First-principles data

Within r²SCAN, LaRhAuAl2 [P4/nmm] is found to have a bulk elastic modulus of 110 GPa. Zn3TeSe2 [Cc] was studied in r2SCAN+rVV10, where its bulk elastic modulus equals 62 GPa. Within r²SCAN, BaSrCuSi3 [Fmmm] is found to have a bulk elastic modulus of 63 GPa. Mg8PdGa2 [C2/m] was studied in r²SCAN, where its bulk elastic modulus equals 51 GPa. LaYC4 [C2/m] was studied in r²SCAN, where its bulk elastic modulus equals 106 GPa. Within r2SCAN+rVV10, K2Ce2S5 [Cmce] is found to have a bulk elastic modulus of 47 GPa. Within r2SCAN+rVV10, Ba2La4As3O2 [I4/mmm] is found to have a bulk elastic modulus of 62 GPa. Within r²SCAN, Zr6AgIn5 [Cmmm] is found to have a bulk elastic modulus of 102 GPa. Rh6CuZn5 [Immm] was studied in r²SCAN, where its bulk elastic modulus equals 198 GPa. Within r²SCAN, Zr8Cu [I4/mmm] is found to have a bulk elastic modulus of 91 GPa. Ag4OF2 [C2/m] was studied in r²SCAN, where its bulk elastic modulus equals 82 GPa. Within r²SCAN, Pd2ZrAl [P63/mmc] is found to have a bulk elastic modulus of 159 GPa. Within r²SCAN, Y5Al2Sb [I4/mcm] is found to have a bulk elastic modulus of 58 GPa. Within r²SCAN, K2TiF6 [P-3m1] is found to have a bulk elastic modulus of 34 GPa. MgPd2Au [P4/mmm] was studied in r²SCAN, where its bulk elastic modulus equals 140 GPa. Y3S4 [Cmmm] was studied in r²SCAN, where its bulk elastic modulus equals 68 GPa. Within r2SCAN+rVV10, PtCr2O8 [C2/m] is found to have a bulk elastic modulus of 38 GPa. Within r²SCAN, antiperovskite Mn3ZnN [Pm-3m] is found to have a bulk elastic modulus of 132 GPa. V5CrGe2 [P-4m2] was studied in r²SCAN, where its bulk elastic modulus equals 174 GPa. Within r²SCAN, Rb2Zn(SeO4)2·6H2O [P21/c] is found to have a bulk elastic modulus of 26 GPa. orthorhombic CaHfO3 was studied in r²SCAN, where its bulk elastic modulus equals 170 GPa. Within r²SCAN, SrZn2N2 [P-3m1] is found to have a bulk elastic modulus of 122 GPa. Ti3Ag4 [I4/mmm] was studied in r²SCAN, where its bulk elastic modulus equals 125 GPa. Within r2SCAN+rVV10, AgCN4H4 [P-1] is found to have a bulk elastic modulus of 32 GPa. Ca2AlO4 [I4/mmm] was studied in r²SCAN, where its bulk elastic modulus equals 144 GPa. Within r²SCAN, V4CrRu [Cmmm] is found to have a bulk elastic modulus of 238 GPa. C12H16AuNS [P-1] was studied in r2SCAN+rVV10, where its bulk elastic modulus equals 11 GPa. Fe2NiPd6 [Fmmm] was studied in r²SCAN, where its bulk elastic modulus equals 182 GPa. Within r2SCAN+rVV10, CuZn2AlTe4 [I-42m] is found to have a bulk elastic modulus of 55 GPa. CdO [F-43m] was studied in r²SCAN, where its bulk elastic modulus equals 107 GPa. In the lab, CdO (Fm-3m) shows a bulk modulus of 147 GPa (powder, high-pressure X-ray diffraction). Within r2SCAN+rVV10, C5H7AgO2 [P21/c] is found to have a bulk elastic modulus of 20 GPa. Within r²SCAN, Cs2NpF6 [P-3m1] is found to have a bulk elastic modulus of 23 GPa.